DFT results

Within HSE06, AgCuIn$_{2}$Se$_{4}$ [Fmm2, no. 42] (remark: doubtful: it includes the strain energy of another functional's geometry) is found to have a total-energy difference E − E(ordered I-4) of 2.349 meV atom⁻¹.
Within rev-vdW-DF2, WMoTe4 [P-6m2] is found to have an electron band mass of 0.46 m_e.
Within r2SCAN, A15 Ti$_{3}$Au (remark: without LO-TO splitting) is found to have an ω$_{max}$(Γ) of 317 1/cm.
Within LDA, CdHgS$_{2}$ [R-3m, no. 166] is found to have an electronic DOS in a window of about ±0.2 eV centered on the Fermi energy of 0.295 states/eV per atom and a Fermi velocity averaged over the Fermi surface of 4.328 10⁵ m/s.
Within LDA, Be$_{4}$Se$_{3}$S [P-43m, no. 215] (-1% equibiaxial strain in (111)) is found to have a calculated band gap of 2.52 eV.
Within PBEsol, MgZnSnO4 [Imma] (remark: doubtful) is found to have an orientationally averaged electronic relative permittivity ε$_{r}$,∞ of 4.689.
LiPtGa$_{2}$ [Fm-3m, no. 225] was studied in SevenNet-0 (machine-learned potential), where its mean atomic volume equals 14.8 A^3/atom. Experiment gives it a volume of 13.87 Å³/atom (diffraction).
K$_{2}$TaNbO$_{6}$ [P4mm, no. 99] (+0.8% equibiaxial strain in (001)) was studied in PBE, where its unit-cell parameter a equals 4.044 Å, its c lattice constant equals 8.147 Å, its density equals 5.585 g/cc, its average nearest-neighbor distance ⟨d$_{NN}$⟩ equals 2.132 Å, its shortest O–X distance (X in the first shell) equals 1.890 Å and its longest center-to-vertex distance in the O coordination polyhedron equals 2.026 Å.